DFT results

At the DFT-r2SCAN level, CoPtPdCu (F-43m) shows a cell volume per atom of 13.3 A^3/atom. Experimentally, unstrained C4H6N6O3 (C2/c) has a volume of 9.76 Å³/atom (100 K, diffraction). At the rVV10 level, C₄H₆N₆O₃ (C2/c) (biaxial ε∥ = +1.2%, (001) plane) shows a cell volume per atom of 9.6 A^3/atom. At the rev-vdW-DF2 level, Bi₃InS₆ (R3m) (at a pressure of 1 GPa) shows a cell volume per atom of 24.6 A^3/atom. According to DFT-r2SCAN, Ti₂Ru₂CoCuAl₂ (P-4m2) (P-4m2 atomic arrangement with 67% mixed pairs) has a cell volume per atom of 13.3 A^3/atom. At the DFT-PBEsol level, NbVRu₃Ge₂ (R3m) shows a cell volume per atom of 14.9 A^3/atom. At the DFT-r2SCAN level, Mg₂Ru₂O₇ (Fd-3m) shows a cell volume per atom of 10.9 A^3/atom. Experimentally, C18H10Cl2N2O4 (P21/c) at ambient pressure has a volume of 10.73 Å³/atom (305 K, diffraction). According to PET-MAD-S 1.6+D3(BJ) (machine-learned potential), C18H10Cl2N2O4 (P21/c) (at 2 GPa) has a cell volume per atom of 9.2 A^3/atom. At the DFT-PBEsol level, SrSiS₃ (Pm-3m) shows a cell volume per atom of 19.7 A^3/atom. In experiments on C2N2Se (Pbca), the volume is 20.38 Å³/atom (diffraction). At the r²SCAN+D4 level, C2N2Se (Cmce) shows a cell volume per atom of 20.6 A^3/atom. In the lab, C26H17F2NO4 (P-1) shows a volume of 10.11 Å³/atom (173 K, diffraction). At the SevenNet-0+D3(BJ) (machine-learned potential) level, C26H17F2NO4 (P-1) (remark: doubtful: the cell isn't fully relaxed) shows a cell volume per atom of 9.4 A^3/atom. At the SOGGA level, stannite copper cadmium tin sulphide (-1% axial strain in the [110] direction) shows a cell volume per atom of 20.4 A^3/atom. According to vdW-DF3-opt2, KAgGe2H6 (Pm) (remark: doubtful: it relaxed to a cell whose proportions differ from the given one's by over 8%) has a cell volume per atom of 16.6 A^3/atom. At the DFT-r2SCAN level, Ta₄Mo₃ (I4/mmm) (+2% axial strain in the [100] direction) shows a cell volume per atom of 17.0 A^3/atom. Experiment gives AgReO4 (I41/a) a volume of 14.18 Å³/atom (297 K, diffraction). According to r²SCAN+D3(BJ), AgReO₄ (silver(I) perrhenate) (I4₁cd) has a cell volume per atom of 16.3 A^3/atom. According to DFT-PBEsol, Pd₂PtCd₂O₈ (C2/m) has a cell volume per atom of 12.5 A^3/atom. In experiments on CO2 (Pa-3) at ambient pressure, the volume is 14.82 Å³/atom (150 K, diffraction). According to r²SCAN+D3(BJ), CO2 (P42/mnm) (at 0.5 GPa) (remark: doubtful: two programs disagree under rVV10) has a cell volume per atom of 13.3 A^3/atom. At the DFT-r2SCAN level, Ga₂AsTe (P6₃/mmc) shows a cell volume per atom of 21.8 A^3/atom. At the rev-vdW-DF2 level, TaI₅ (tantalum(V) iodide) (P-1) (at a pressure of 6 GPa) shows a cell volume per atom of 31.0 A^3/atom. At the DFT-PBEsol level, Mn3Fe2Co2 (R3m) (+1% biaxial strain in the (0001) plane) shows a cell volume per atom of 10.2 A^3/atom. According to DFT-PBEsol, Sr₂Ni₃ZnGa₄ (P-4m2) has a cell volume per atom of 17.8 A^3/atom. According to GAM, TiCoCuZn (F-43m) (remark: doubtful) has a cell volume per atom of 13.4 A^3/atom. According to DFT-PBEsol, ordered Mg₀.₅Cd₀.₅S₀.₇₅Se₀.₂₅ (R3m) has a cell volume per atom of 24.5 A^3/atom. At the PET-OMat-S (machine-learned potential) level, ordered Ba₀.₅Sr₀.₅Nb₂O₆ (P2/m) (biaxial ε∥ = -1.2%, (100) plane) shows a cell volume per atom of 14.1 A^3/atom. According to DFT-HSE06, CaLaFe₄Si₄ (P4/mmm) has a cell volume per atom of 15.7 A^3/atom.